| Crystal | Space group | Theory | Result | measured |
|---|---|---|---|---|
| Ba4N12Te | R-3, #148 | r2SCAN meta-GGA | ε″ (interband, 0.5 eV) 25; ε″ (interband, 0.75 eV) 16; ε″ (interband, 1 eV) 11; ε″ (interband, 1.25 eV) 7.0; ε″ (interband, 1.5 eV) 4.2; ε″ (interband, 2 eV) 3.9 | - |
| GaIr4Sc3 | Pmmm, #47 | r2SCAN meta-GGA | ε″ (interband, 3 eV) 11; ε″ (interband, 5 eV) 17 | - |
| Am2ZnBaS5 | I4/mcm, #140 | r2SCAN meta-GGA | resistivity–mean free path product along the worst axis 109 ×10⁻¹⁶ Ω m²; transport spin polarization 100 % | - |
| CrSi2 | I4/mmm, #139 | r2SCAN meta-GGA | bulk modulus B0 215 GPa | CrSi2 (P6222): bulk modulus = 172 GPa (single crystal) |
| Zn4Cu2Ti | Cmmm, #65 | r2SCAN meta-GGA | average QTAIM charge of Ti 1.25 e; average QTAIM charge of Cu -0.54 e; average QTAIM charge of Zn -0.04 e | - |
| Cs2PuBr4F2 | P-1 | r2SCAN+U | ΔEf -2.44 eV atom⁻¹ | - |
| Nb4MgS8 | P63/mmc, #194 | r2SCAN meta-GGA | hydrostatic bulk modulus 59.3 GPa | - |
| CH3Cl | Cmc21 | r2SCAN+rVV10 | average Bader volume per C atom 9.7 Å^3; average Bader volume per H atom 5.9 Å^3; average Bader volume per Cl atom 28.5 Å^3 | - |
| Ga3CuZr2 | Fmmm, #69 | r2SCAN meta-GGA | mean atomic volume 16.9 Å³ per atom | - |
| LaY(AsO4)2 | I-4 | r2SCAN meta-GGA | mean atomic volume 12.5 Å³ per atom | - |
| Mg2Cs3Cl7 | I4/mmm, #139 | HSE06 hybrid DFT | calculated energy band gap 6.06 eV | - |
| VCrRbS3 | P21/m, #11 | r2SCAN shifted to the HSE06 gap | direct-transition absorption onset at α = 10 × 10⁴ cm⁻¹ 1.37 eV; α at 589 nm (direct transitions only) 30 per μm; ideal solar cell efficiency η (thickness L = 0.5 μm, direct absorption) 1.4 % | - |
| Ti3Hf2ScN6 | C2/m, #12 | r2SCAN meta-GGA | abs(CQ) for Hf 59.1 MHz; highest NQR transition frequency for Hf 12.6 MHz | - |
| Ag2Si2O5 | Pbcn | r2SCAN shifted to the HSE06 gap | static index of refraction (electronic only) 1.75; electronic dielectric constant 3.05; n at 589 nm 1.78; double refraction at long wavelengths 0.053; 589 nm birefringence 0.064; Abbe coefficient 30 | - |
| Pt2Ni7Co2 | C2/m, #12 | r2SCAN meta-GGA | resistivity–mean free path product along the worst axis 9.35 ×10⁻¹⁶ Ω m²; transport spin polarization 49 % | - |
| IrAgTlBr6 | P312, #149 | r2SCAN+rVV10 | mean atomic volume 30.2 Å³ per atom | - |